FeCo2Ni (Pmm2) by PET-OMat-S (machine-learned potential) → volume per atom 11.0 A^3/atom
SiSn (R-3m) by GFN1-xTB (tight binding) → volume per atom 26.5 A^3/atom
InAuO (P4/mmm) by PBE → volume per atom 18.3 A^3/atom
GeBiSbSe4 (I-4m2) by LDA → volume per atom 25.8 A^3/atom
Sn3GeO4 (Cm) by rev-vdW-DF2 → volume per atom 17.2 A^3/atom
NiI2 (R-3m), at 3 GPa by rev-vdW-DF2 → volume per atom 25.7 A^3/atom
cubic perovskite RbPbCl3 (Pm-3m), at 2 GPa by r2SCAN → volume per atom 33.6 A^3/atom
Hf3SiO8 (P2/m) by PET-MAD-S 1.6+D3(BJ) (machine-learned potential) → volume per atom 11.3 A^3/atom
Ga2AlAs3 (P3m1), -2.4% biaxial strain in the (10-10) plane by PET-OMAD-S (machine-learned potential) → volume per atom 22.1 A^3/atom
CdHgSbCl (P3m1) by PBE → volume per atom 35.9 A^3/atom
rhodium metal (Rh) by PET-OMat-S (machine-learned potential) → volume per atom 14.0 A^3/atom [experimental value: volume = 13.75 Å³/atom (diffraction)]
CdZn4Se3Te2 (R3m) by SevenNet-l3i5 (machine-learned potential) → volume per atom 27.2 A^3/atom
TiCo6Ge3Si3 (P-6m2) by PBEsol → volume per atom 11.9 A^3/atom
SnSi5C3Ge3 (P3m1) by PBE → volume per atom 15.6 A^3/atom
α-sodium molybdate, (111) plane strained biaxially by +0.75% by PBE → volume per atom 14.1 A^3/atom [experimental value: unstrained Na2MoO4 (Fd-3m): volume = 13.50 Å³/atom (298 K, diffraction)]
Ti6AgAu (P4/mmm), P4/mmm order with 33% unlike pairs by PET-OMat-S (machine-learned potential) → volume per atom 17.0 A^3/atom